Compound	Symmetry	System	Method	Remark	Result	experiment
SnPbO3	R-3c	-	DFT (PBEsol)	-	lattice constant a 5.782 Å; lattice constant c 13.96 Å; density 9.216 g/cm³; mean distance to the nearest neighbour 2.159 Å	SnPbO3 (phase not stated): density 8.1 g/cm³
V4Ta3Hf5	I4mm	-	DFT (PBEsol)	-	density of states within about 0.4 eV of the Fermi level 1.317 states/eV per atom; highest zone-centre vibration of the computed cell 272.4 cm⁻¹; energy of mixing from Ta2V and Hf2V in the P4/nmm structure 58.97 meV/atom	-
YAgSn	F-43m	-	HSE06 hybrid DFT	-	density of states within about 0.2 eV of the Fermi level 0.095 states/eV per atom; shear modulus (Hill average) 38.20 GPa; Young's modulus (Hill average) 97.89 GPa; elastic constant C11 115.5 GPa; elastic constant C12 54.19 GPa; elastic constant C44 44.24 GPa	-
SnLi2GeS4	I-42m	-	PET-OMat-S (machine-learned potential)	-	formation energy -0.77 eV per atom	-
Li2BaCaP2	P-3m1	-	HSE06 hybrid DFT	-	calculated smallest direct gap 1.724 eV	-
Ir5Tl	Cmmm	-	DFT (PBEsol)	-	density of states within about 0.2 eV of the Fermi level 1.099 states/eV per atom; shear modulus (Hill average) 117.9 GPa; Young's modulus (Hill average) 311.4 GPa; Poisson's ratio (Hill average) 0.321; longitudinal speed of sound in a polycrystal 4.585 km/s; transverse speed of sound in a polycrystal 2.357 km/s	-
HfAg2Se3	Imm2	-	r2SCAN meta-GGA	-	density 6.348 g/cm³; mean distance to the nearest neighbour 2.544 Å; lattice constant a 4.330 Å; lattice constant b 12.43 Å; lattice constant c 6.134 Å; mean distance from the Hf site to its 4 nearest neighbours 2.531 Å	-
AuKCsCl	R3m	-	DFT (PBEsol)	-	static dielectric constant 6.4	-
Mg3HgTe4	P-43m	-	DFT-LDA	doubtful	mean electronic relative permittivity 7.421; long-wavelength refractive index (mean over directions) 2.724	-
InRb2SbTe4	P2/m	cell parameters taken from Rb2YSbTe4	DFT (PBEsol)	-	lowest optical phonon at the zone centre (negative if imaginary) 34.54 cm⁻¹	-
InGaSTe2	Cc	-1.5% biaxial strain in the (001) plane	TPSSh	-	calculated band gap 1.96 eV	-
FeB-type HfSi	Pnma	sheared by +1.12% between the [010] and [100] axes	DFT (PBEsol)	-	lowest optical phonon at the zone centre (negative if imaginary) 110.4 cm⁻¹	-
CsRbSn2O3	R-3m	-1.6% biaxial strain in the (10-10) plane	DFT (PBEsol)	-	volume 23.8 Å³ per atom	-
BNbO4	I4_1/amd	-	r2SCAN meta-GGA	-	lowest optical phonon at the zone centre (negative if imaginary) 150.0 cm⁻¹; mean lattice thermal conductivity at 300 K 39.46 W/(m K); lattice thermal conductivity across the c axis at 300 K 35.33 W/(m K); lattice thermal conductivity along the c axis at 300 K 47.72 W/(m K); mean lattice thermal conductivity at 300 K with a single isotope of each element 39.64 W/(m K)	-
ScYO2H2	P-4m2	-	MACE-MPA-0 (machine-learned potential)	-	lowest optical phonon at the zone centre (negative if imaginary) 112.3 cm⁻¹	-
AlGaN2	P4/mmm	under 12 GPa	PET-OMat-S (machine-learned potential)	-	lowest optical phonon at the zone centre (negative if imaginary) 223.3 cm⁻¹	-
ZrSn2Se6	R-3	(0001) biaxial strain, ε = -3.6%	r2SCAN+D3(BJ)	-	lattice constant a 6.394 Å; lattice constant c 19.23 Å; density 5.871 g/cm³; mean distance to the nearest neighbour 2.681 Å; shortest distance from Se to its first shell of neighbours 2.680 Å; longest distance from Se to its first shell of neighbours 2.689 Å	-
In2BNP2	Cm	cell parameters taken from Ga2BNP2	HSE06 hybrid DFT	doubtful	calculated band gap 0.38 eV	-
Tl2RbKO2	Cm	ε_biax = -2.4% in the (010) plane, all other strains zero	PBEsol+D3	-	energy relative to the unstrained cell 5.203 meV/atom; mean in-plane stress, positive in tension -1.567 GPa	-
PtFe	P4/nmm	-	TM	-	volume 13.5 Å³ per atom	PtFe (P4/mmm): volume 13.80 Å³/atom (diffraction)
Re2NbZr	P4/mmm	sheared by +3.38% between the [100] and [001] axes	DFT-LDA	-	density of states within about 0.2 eV of the Fermi level 0.590 states/eV per atom; mean Fermi velocity 5.476 10⁵ m/s; energy relative to the unstrained cell 5.856 meV/atom; shear stress 3.417 GPa	-
AlGa2B2P5	R3m	-	DFT (PBEsol)	doubtful	static dielectric constant 11.4	-
PdPtZr2Ge2	P-6m2	-	PET-OMAD-S (machine-learned potential)	-	lowest optical phonon at the zone centre (negative if imaginary) -108.4 cm⁻¹	-
Sr2Li2PSb	P-6m2	-	DD-r2SCANH	-	calculated band gap 1.82 eV	-